Calculated properties

r²SCAN predicts that AlIn₂P₃ in P3m1, #156 has a volume of 23.9 Å3/atom.
PBE+D3(BJ) predicts that ZrSSe in P3m1, #156 has a volume of 22.9 Å3/atom.
r²SCAN predicts that In₄Ag₃ in I4/mmm, #139 (-1.5% [001] uniaxial strain) has a volume of 21.9 Å3/atom.
LDA gives Al₂NP in R3m, #160 a volume of 14.6 Å3/atom.
PET-MAD-S 1.6 (machine-learned potential) gives TaNbN2 in Cm a volume of 10.9 Å3/atom.
PBEsol predicts that hcp Ni has a volume of 10.5 Å3/atom. Experiment gives Ni (Fm-3m) a volume of 10.94 Å³/atom (diffraction).
GFN1-xTB (tight binding) gives AlGa₃As₃Sb in P3m1, #156 a volume of 24.5 Å3/atom.
PBEsol predicts that alpha-GeTe in R3m, #160 (-0.5% biaxial strain parallel to (112̄0)) has a volume of 26.0 Å3/atom. In the lab, unstrained GeTe (Fm-3m) shows a volume of 27.16 Å³/atom (diffraction).
MACE-MPA-0 (machine-learned potential) predicts that Hf2NbTi2C5 in R3m (-1.5% biaxial strain in the (0001) plane) has a volume of 11.2 Å3/atom.
PBEsol gives Ti5C2N3 in R-3m a volume of 9.5 Å3/atom.
PBE predicts that TiSi₂O₆ in C2, #5 has a volume of 15.4 Å3/atom.
PBEsol predicts that In₇Au₄Sb in Amm2, #38 (2 GPa) has a volume of 22.9 Å3/atom.
r²SCAN gives GaAlAs2 in Cm (-1% biaxial strain in the (001) plane) a volume of 22.5 Å3/atom.
revPBE predicts that CaCNP in R3m, #160 has a volume of 21.5 Å3/atom.
PET-OMAD-S+D3(BJ) (machine-learned potential) predicts that Ga₃In₄As₇ in R3m, #160 (R3m-type order, 29% pairs of dissimilar atoms) has a volume of 25.1 Å3/atom.
Stillinger-Weber (force field) gives Hg5SSe4 in I-4m2 a volume of 27.5 Å3/atom.
PBE+U gives Mn₂SO₄F₂ in C2/c, #15 a volume of 11.1 Å3/atom.
PBE+D3(BJ) predicts that ZrS₂ in P3̄m1, #164 (-1.5% biaxial strain parallel to (0001)) has a volume of 21.3 Å3/atom.
MACE-MPA-0 (machine-learned potential) gives Al₄O₅ in Cmcm, #63 (10 GPa) a volume of 9.9 Å3/atom.
PET-OMAD-S+D3(BJ) (machine-learned potential) gives LiSbO₃ in R3̄, #148 (-3% biaxial strain parallel to (112̄0)) a volume of 10.5 Å3/atom. When unstrained LiSbO3 (Pnna) is measured, the volume is 10.78 Å³/atom (diffraction).
MACE-MPA-0 (machine-learned potential) gives Ga₂BAs₃ in P3m1, #156 (1.5 GPa) a volume of 20.1 Å3/atom.
PBE predicts that ordered In₀.₇₅Al₀.₂₅N in P3m1, #156 has a volume of 14.6 Å3/atom.
LDA gives ferroelectric orthorhombic HfO₂ a volume of 10.7 Å3/atom. As measured, HfO2 (P21/c) has a volume of 11.53 Å³/atom (diffraction).
PW91 gives Ti₄O₅ in I4/m, #87 a volume of 10.2 Å3/atom.